First-principles data

Ni₃NbTi₄Ge₄ in No. 6, neutral nickel antisite on the titanium site (next to 5 Ge), 24-atom simulation cell by r²SCAN -> density of electronic states g(E) within roughly 0.4 eV on either side of the Fermi level 0.702 states/eV per atom
Zn₈IrMg₃ in No. 8 by HSE -> density of electronic states g(E) within roughly 0.4 eV on either side of the Fermi level 0.180 states/eV per atom
SnS(100) surface in No. 87, 16.6 Å thick film by GGA-PBEsol -> ionisation energy 5.17 eV; vs observed: SnS (orthorhombic (GeS-type, Pnma)): ionisation energy = 4.87 eV ((100) face, XPS secondary cut-off)
BiNiAu in No. 216, neutral bismuth vacancy defect, 24-atom supercell, referenced to the pure elements by LAK (remark: doubtful: it includes the strain energy of another functional's geometry) -> ΔE_f 1.03 eV
ZnRh₃Cr₂ in No. 123 by r²SCAN -> E_f -0.20 eV atom⁻¹
Ge₇SSe₅Te in No. 8 by LDA -> calculated largest energy gap near the Fermi level 0.242 eV, calculated HOMO-LUMO gap 0.242 eV
GaFe₂Ru in No. 216, neutral ruthenium antisite on the iron site (next to 4 Fe and 4 Ru), 32-atom simulation cell by AM05 -> density of electronic states g(E) within roughly 0.4 eV on either side of the Fermi level 1.073 states/eV per atom, spin polarisation in the vicinity of the Fermi level -6.55 %, net μ_spin per cell 40.27 Bohr magnetons, highest spin moment of any atom 2.642 Bohr magnetons
Zn₃Y₃In₂Mg in No. 38 by PET-OMAD-S (machine-learned potential) -> V/N 21.5 Å³/atom
Mg5YPt in Cmcm, Zn substituting for Pt, 1 in 6 by r²SCAN -> lattice parameter along the a axis 4.297 Å, lattice parameter b 10.12 Å, length of lattice vector c 14.25 Å, average distance from the impurity site to the 9 nearest atoms 2.881 Å, change in average atomic volume 0.449 %
Pt₇MgSb₂P₂ in No. 12, antimony-site bismuth, substitution level 1/8 by MS-PBEl (remark: doubtful: it includes the strain energy of another functional's geometry) -> substitution energy 0.40 eV
ferruccite (NaBF₄) in No. 63, (100) face, 3.4 Å thick film by optB88-vdW -> surface energy σ 0.26 J m-2
GaInSTe in No. 164, 2D slab, 1 ML by r2SCAN+D3(BJ) (remark: doubtful) -> electron affinity χ 4.79 eV
Hf₄O in No. 15, hafnium-site tungsten (14-fold site), substitution level 1/24 by r²SCAN (remark: doubtful) -> average distance from the impurity site to the 2 nearest atoms 2.180 Å
Ga₉Au₂Cu₁₀Mg₃Ca₆ in No. 3, dopants far apart by r²SCAN (remark: doubtful: the reference from which the result counts may be unsound) -> defect pairing energy (negative when pairing is favourable) -0.551 eV
SnMg₂SiN₄ in No. 121, silicon-site indium, substitution level 1/5 by r2SCAN+rVV10 -> substitution energy 5.26 eV
InAu₂Lu₂ in No. 127, gold-site cadmium, substitution level 1/12 by r2SCAN+rVV10 -> density of electronic states g(E) within roughly 0.4 eV on either side of the Fermi level 0.492 states/eV per atom